Simulation summary

[r²SCAN] SrAlGaB₂O₇ (space group R3, no. 146), under biaxial strain of +1.5% in the (0001) plane (remark: without LO-TO splitting): highest zone-center phonon = 1267 cm-1
[r²SCAN] Pb6SSe5 (space group C2/m), -0.5% biaxial strain in the (100) plane (remark: without LO-TO splitting): highest zone-center phonon = 167 cm-1
[r²SCAN] In₃GaP₂Sb₂ (space group C2, no. 5), under biaxial strain of +2% in the (100) plane (remark: without LO-TO splitting): highest zone-center phonon = 322 cm-1
[PET-OMAD-S (machine-learned potential)] copper aluminium diselenide (space group P4₂/m, no. 84) (remark: without LO-TO splitting): highest zone-center phonon = 419 cm-1
[r²SCAN] lead tetroxide (space group Pbam, no. 55) (remark: without LO-TO splitting): highest zone-center phonon = 516 cm-1 [experiment: Pb3O4 (minium, P42/mbc): highest zone-centre phonon 548 cm⁻¹ (powder, 295 K, micro-Raman)]
[HSE06] MgRh₂In (space group Fm-3m, no. 225) (remark: without LO-TO splitting): highest zone-center phonon = 285 cm-1
[PBEsol] Mg₂AuAg (space group P4/mmm, no. 123) (remark: without LO-TO splitting): highest zone-center phonon = 265 cm-1
[r²SCAN] MgHgSn₂As₃P (space group P1, no. 1), under biaxial strain of +0.75% in the (001) plane (remark: without LO-TO splitting): highest zone-center phonon = 338 cm-1
[PBEsol] B₄PAsSb₂ (space group Pmm2, no. 25), at a pressure of 12 GPa (remark: without LO-TO splitting): highest zone-center phonon = 759 cm-1
[PBEsol] K₂InLiTeSe (space group I2₁2₁2₁, no. 24), using the K₂NaLiTeSe cell parameters (remark: without LO-TO splitting): highest zone-center phonon = 305 cm-1
[PET-OMat-S+D3(BJ) (machine-learned potential)] CdHg₂S₂Se (space group C2, no. 5) (remark: without LO-TO splitting): highest zone-center phonon = 318 cm-1
[PET-OMAD-S (machine-learned potential)] SrMg5As4 (space group P-3m1) (remark: without LO-TO splitting): highest zone-center phonon = 278 cm-1
[LDA] SnZnS₂ (space group P3m1, no. 156) (remark: without LO-TO splitting): highest zone-center phonon = 331 cm-1
[BEEF-vdW] double perovskite strontium aluminum tantalate, +2.4% strain applied along the [001] axis (remark: without LO-TO splitting): highest zone-center phonon = 821 cm-1
[HISS] V₂CPb (space group P6₃/mmc, no. 194) (remark: without LO-TO splitting): highest zone-center phonon = 693 cm-1
[PBEsol] GeSi₃C₄ (space group P-4m2, no. 115) (remark: without LO-TO splitting): highest zone-center phonon = 889 cm-1
[r²SCAN] In₅As₂Sb₃ (space group I-4m2, no. 119) (remark: without LO-TO splitting): highest zone-center phonon = 204 cm-1
[EAM (force field)] ZrPd₂Au (space group I4/mmm, no. 139), at a pressure of 20 GPa (remark: without LO-TO splitting): highest zone-center phonon = 244 cm-1
[r²SCAN] trigonal LN, under biaxial strain of +0.5% in the (11-20) plane (remark: without LO-TO splitting): highest zone-center phonon = 886 cm-1 [experiment: unstrained LiNbO3 (R-3): highest zone-centre phonon 738 cm⁻¹ (powder, Raman scattering)]
[HSE06] KLiMgTe₂ (space group P3m1, no. 156) (remark: without LO-TO splitting): highest zone-center phonon = 305 cm-1
[PBEsol] CsLiCl₂ (space group P4/nmm, no. 129) (remark: without LO-TO splitting): highest zone-center phonon = 385 cm-1
[r²SCAN] barium nickelate (space group P6₃mc, no. 186), under uniaxial strain of +2.4% in the [1-100] direction, other dimensions fixed (remark: without LO-TO splitting): highest zone-center phonon = 641 cm-1
[PBEsol] Cd₄MgTe₅ (space group R3m, no. 160) (remark: without LO-TO splitting): highest zone-center phonon = 261 cm-1
[r²SCAN] Ni2Ag3 (space group R-3m) (remark: without LO-TO splitting): highest zone-center phonon = 225 cm-1
[PBEsol] HfAuAl (space group F-43m, no. 216) (remark: without LO-TO splitting): highest zone-center phonon = 262 cm-1
[r²SCAN] CoSnCl5F (space group P1), at 2 GPa (remark: without LO-TO splitting): highest zone-center phonon = 424 cm-1
[PET-OMat-S (machine-learned potential)] Ir₃In₂Al (space group P4/mmm, no. 123), +3.6% (001) biaxial strain, out-of-plane dimension fixed (remark: without LO-TO splitting): highest zone-center phonon = 309 cm-1
[PET-MAD-S 1.6 (machine-learned potential)] Sr₂Ca₂Bi₂S (space group I4/mmm, no. 139), -1.5% strain applied along the [001] axis (remark: without LO-TO splitting): highest zone-center phonon = 377 cm-1
[PET-OMat-S+D3(BJ) (machine-learned potential)] Y2Cl2I3Br (space group P1), on the lattice of Sc2Cl2I3Br (remark: without LO-TO splitting): highest zone-center phonon = 265 cm-1
[PBEsol] Ca₃PbF₈ (space group Pm-3m, no. 221), +1.6% (001) biaxial strain, out-of-plane dimension fixed (remark: without LO-TO splitting): highest zone-center phonon = 376 cm-1
[rVV10] C₄N₆ (space group Cmce, no. 64), at a pressure of 2 GPa (remark: without LO-TO splitting): highest zone-center phonon = 2273 cm-1
[HSE06+D3(BJ)] ZrMo2Se8 (space group C2/m) (remark: without LO-TO splitting): highest zone-center phonon = 358 cm-1